Q: What does DFT (r2SCAN) give for carbon replacing nitrogen (next to 6 Ti) in Ti<sub>3</sub>Cr<sub>2</sub>N<sub>5</sub> (#166) (20% C) (remark: not the ground state)?
A: The density of states N(E) averaged over approximately E<sub>F</sub> ± 0.4 eV is 0.246 states/eV per atom, the spin polarization around the Fermi energy is -19.29 %, the total spin moment m<sub>s</sub> of the cell is 5.137 Bohr magnetons and the max. atomic spin moment m<sub>s</sub> is 2.346 Bohr magnetons.

Task: estimate the r2SCAN+D4 result for Bi2O2Se (I4/mmm) (remark: doubtful: it includes the strain energy of another functional's geometry).
Answer: ΔH<sub>f</sub> -1.1 eV/atom
As measured, it has a formation enthalpy of -438 kJ/mol (give or take 0.035, at 298 K, from decomposition pressures).

Task: estimate the DFT (LDA) result for nickel replacing iridium in IrCo<sub>2</sub> (#164) (under -0.8% of biaxial strain in the (0001) plane, 25% Ni).
Answer: density of states N(E) averaged over approximately E<sub>F</sub> ± 0.4 eV 1.201 states/eV per atom, spin polarization around the Fermi energy -17.33 %, total spin moment m<sub>s</sub> of the cell 12.87 Bohr magnetons and max. atomic spin moment m<sub>s</sub> 1.606 Bohr magnetons

Q: What does DFT (r2SCAN) give for a (10-10) slab of hcp Y (#194) (6.2 Å film)?
A: The work function Φ is 3.3 eV.
Experimentally, Y (hcp, P63/mmc) has a work function of 3.1 eV (polycrystal).